Computed values

Formula & Symmetry & Case & measured & Method & Remark & Result \\
\hline
Pb3CdSSe3 & R3m & biaxial ε∥ = -1%, (0001) plane & - & hybrid DFT (HSE06) & - & calculated smallest direct gap 0.919 eV \\
AuSbV2O7 & C2 & - & - & hybrid DFT (HSE06) & - & calculated smallest direct gap 2.892 eV \\
RuNiSi2 (ruthenium nickel silicide) & Pmn2_1 & - & - & DFT-PBEsol & doubtful: it includes the strain energy of another functional's geometry & formation energy -0.65 eV/atom \\
rock-salt VO & - & - & volume = 8.74 Å³/atom (diffraction) & DFT-PBEsol & - & volume 8.8 Å³/atom \\
ordered Ge0.5Si0.5O2 & Cmmm & uniaxial [001] strain of +1.2% & - & rigid-ion Morse (force field) & - & energy relative to the unstrained cell 1.606 meV/atom; uniaxial stress, positive in tension 4.777 GPa \\
ordered ZnSe0.5Te0.5 & P3m1 & - & - & DFT-PBE & - & volume 26.6 Å³/atom \\
ordered Si0.5Ge0.5 & P3m1 & - & - & GFN1-xTB (tight binding) & - & volume 23.0 Å³/atom \\
ordered Sn0.4Ge0.6Se0.6Te0.4 & R3m & - & - & DFT-PBE & - & hole mass (harmonic mean over directions) 0.159 m_e; shear modulus (Hill average) 14.91 GPa; Young's modulus (Hill average) 38.79 GPa; Poisson's ratio (Hill average) 0.301; longitudinal speed of sound in a polycrystal 3.037 km/s \\
ZrSnSe4 (zirconium tin selenide) & Imma & biaxial ε∥ = -1%, (100) plane & - & DFT-PBE & - & lattice constant a 7.662 Å; lattice constant b 7.721 Å; lattice constant c 11.10 Å; density 5.319 g/cm³; mean distance to the nearest neighbour 2.717 Å; shortest distance from Se to its first shell of neighbours 2.702 Å \\
AlBN2 & Pmma & - & - & hybrid DFT (HSE06) & - & calculated band gap 3.58 eV \\
ordered Co2Hf0.5Zr0.5Si2 & C2/m & biaxial ε∥ = -1%, (100) plane & - & PET-OMAD-S (machine-learned potential) & - & energy relative to the unstrained cell 2.617 meV/atom; mean in-plane stress, positive in tension -3.259 GPa \\
TaN (tantalum nitride) & P6_3/mmc & - & a = 3.048, c = 4.918 Å (diffraction); TaN (hexagonal, P-62m): density = 14.36 g/cm³ (theoretical density) & DFT-PBEsol & - & density 15.24 g/cm³; mean distance to the nearest neighbour 2.222 Å; lattice constant a 2.892 Å; lattice constant c 5.864 Å; shortest distance from Ta to another atom 2.222 Å \\